- MnRhZn₆ [P4/mmm]: r²SCAN volume 14 Å³/atom
- Sr₃FeWO₇ [I4mm]: r²SCAN+U volume 14 Å³/atom
- sulvanite-type copper vanadium telluride: r²SCAN volume 26 Å³/atom
- Cd₃ZnTe₄ [I-42m]: r²SCAN+rVV10 volume 33 Å³/atom
- CuHg₂GaS₄ [I-42m]: HSE volume 22 Å³/atom
- Sm₄N₂S₃ [C2/m]: r²SCAN volume 23 Å³/atom; vs measured: volume = 22.37 Å³/atom (diffraction)
- Sc₅Ti₃N₈ [R-3m]: r²SCAN volume 11 Å³/atom
- PaTaO₅ [Pbcm]: r²SCAN volume 14 Å³/atom
- CuCd₂GaTe₄ [I-4]: HSEsol volume 30 Å³/atom
- SrGa₃Ge [I4mm]: r²SCAN volume 22 Å³/atom
- Co₂Ga₂Ge [P-3m1]: r²SCAN volume 13 Å³/atom
- YPt2Zn4 [I4/mmm]: r²SCAN volume 16 Å³/atom